## zinc-blende GaP (space group F-43m), under biaxial strain of +2.4% in the (001) plane
MACE-MPA-0 (machine-learned potential) results
lowest optical phonon frequency at Γ (imaginary shown as negative): 315.8 cm-1

## MoN₃P (space group Amm2)
PBE results
remark: doubtful: it includes the strain energy of another functional's geometry
E_form: -0.30 eV atom⁻¹

## Cd₃GeIn₂O₈ (space group Cm), uniaxial strain ε = -3% along [100]
LDA results
direction-averaged hole mass m_h (harmonic mean): 4.027 m_0
E_strain: 5.564 meV atom⁻¹
uniaxial tensile stress (negative in compression): -4.330 GPa

## cubic CaO₃Ru
PBE results
ρ_calc: 5.206 g/cc
average distance from each atom to its closest neighbor: 2.124 Å
lattice parameter a: 3.922 Å
avg. NN distance at the Ca site (12 neighbors): 2.773 Å

## KNbO₂S (space group P4mm)
PBE results
E_form: -1.99 eV atom⁻¹

## Al₆Te₇ (space group P2₁/m)
PBEsol results
ρ_calc: 5.273 g/cc
average distance from each atom to its closest neighbor: 2.736 Å
lattice parameter a: 9.359 Å
b: 4.114 Å
lattice constant c: 17.52 Å
β angle of the conventional unit cell: 99.95 °

## GeTi3O8 (space group Pmmm)
PET-OMAD-S (machine-learned potential) results
atomic volume: 10.1 Å³/atom

## S₃Se₂TeZn₆ (space group P3m1)
PBE results
E_form: -0.67 eV atom⁻¹

## HfTi3O8 (space group C222)
LDA results
longest Ti bond length in the first coordination shell: 2.033 Å

## CrTi2VC4 (space group C2/m), +1.6% biaxial strain in the (100) plane
MACE-MPA-0 (machine-learned potential) results
atomic volume: 9.4 Å³/atom

## C₄Hf₃Ta (space group P4/mmm)
PBE results
atomic volume: 12.2 Å³/atom

## BaSrHf2O6 (space group Imm2)
PBEsol results
ρ_calc: 8.122 g/cc
average distance from each atom to its closest neighbor: 2.178 Å
lattice parameter a: 5.813 Å
b: 8.185 Å
lattice constant c: 5.826 Å
avg. NN distance at the Hf site (6 neighbors): 2.072 Å

## Hg₃P₂ (space group Pn-3m)
SevenNet-0 (machine-learned potential) results
E_form: 0.45 eV atom⁻¹

## BaCaHf₂O₆ (space group Pm)
PBE results
remark: doubtful: it includes the strain energy of another functional's geometry
E_form: -3.33 eV atom⁻¹

## B₂CoFe (space group Pmn2₁), under biaxial strain of +2% in the (001) plane
PBEsol results
longest B bond length in the first coordination shell: 1.829 Å
out-of-plane strain normal to (001): -1.549 %

## rock-salt YS (space group Fm-3m), at 6 GPa
PBEsol results
density of states within about 0.2 eV of the Fermi energy: 0.410 states/eV per atom
⟨v_F⟩: 9.507 10⁵ m/s
temperature of fusion (T_fus): 3178 K
observed: YS (Fm-3m) at ambient pressure: melting point = 2060 °C, or 2333 K

## MoS2, sheet, -0.8% uniaxial strain in its plane, at right angles to a shortest lattice vector
PET-OMAD-S (machine-learned potential) results
remark: without LO-TO splitting
top zone-centre optical mode: 463 cm-1

## AsIn₃NSb (space group P3m1)
r2SCAN results
density of states within about 0.4 eV of the Fermi energy: 0.124 states/eV per atom

## demicheleite-(Cl) (BiSCl) (space group Pnma), -4.5% uniaxial strain along [010]
PBEsol+D3(BJ) results
effective mass of electrons: 0.67 m_0

## NbS₆Zr₂ (space group P-3m1), at a pressure of 3 GPa
LAK results
density of states within about 0.2 eV of the Fermi energy: 0.297 states/eV per atom

## Hf₂S₈TiZr (space group P2/m), uniaxial strain ε = +4.5% along [010]
PBE+D3(BJ) results
lowest optical phonon frequency at Γ (imaginary shown as negative): -56.88 cm-1

## Ir₂O₈RuW (space group Pmmm), (001) biaxial strain, ε_∥ = -4.5%, ε_⊥ = 0
SevenNet-l3i5 (machine-learned potential) results
E_strain: 96.98 meV atom⁻¹
average in-plane stress (tensile positive): -36.16 GPa

## Al₈S₃Se₅ (space group P3m1)
PBE+D3(BJ) results
incompressibility: 32 GPa

## NiTiO3 (space group R3c), -1% biaxial strain in the (0001) plane
PBE results
atomic volume: 10.1 Å³/atom
observed: unstrained NiTiO3 (R-3): volume = 10.08 Å³/atom (diffraction)

## CsW2S6 (space group Fd-3m)
PBE results
ρ_calc: 4.591 g/cc
average distance from each atom to its closest neighbor: 2.544 Å
lattice parameter a: 12.61 Å
avg. NN distance at the S site (2 neighbors): 2.373 Å

## S₄SnW (space group Imma)
PBEsol results
atomic volume: 22.3 Å³/atom

## Cu₂F₅Li (space group Cmcm), uniaxial strain ε = +2.4% along [001]
PBEsol results
density of states within about 0.4 eV of the Fermi energy: 0.400 states/eV per atom
spin polarization near the Fermi level: -81.03 %
largest atomic spin magnetic moment: 0.718 μ_B
E_strain: 1.802 meV atom⁻¹
uniaxial tensile stress (negative in compression): 1.977 GPa

## Ag2Ga2SeS3 (space group P1)
PBEsol results
atomic volume: 21.7 Å³/atom

## CdSSeZn (space group Pmm2), at a pressure of 1.5 GPa
PBEsol results
lowest optical phonon frequency at Γ (imaginary shown as negative): 55.99 cm-1

## CdGeO₆Zn₄ (space group R3)
CHGNet 0.3.0 (machine-learned potential) results
incompressibility: 85 GPa

## LiNbO3-type LiO₃Ta, uniaxial strain ε = +1.5% along [11-20]
PBEsol results
lowest optical phonon frequency at Γ (imaginary shown as negative): 137.9 cm-1

## Fe4RhCo3 (space group P4/mmm)
MACE-MPA-0 (machine-learned potential) results
remark: without LO-TO splitting
top zone-centre optical mode: 269 cm-1